AM05 predicts that zincblende zinc(II) selenide (F-43m, #216) has a mean atomic volume of 23.1 Å³ per atom. As measured, it has a volume of 22.55 Å³/atom (diffraction).
r²SCAN gives CSnTi2 MAX phase a mean atomic volume of 14.9 Å³ per atom.
PBEsol gives rutile PtO2 (P42/mnm) a mean atomic volume of 10.9 Å³ per atom.
PBE predicts that CrB-type NbB (Cmcm) has a mean atomic volume of 11.5 Å³ per atom. In experiments on it, the volume is 11.39 Å³/atom (diffraction).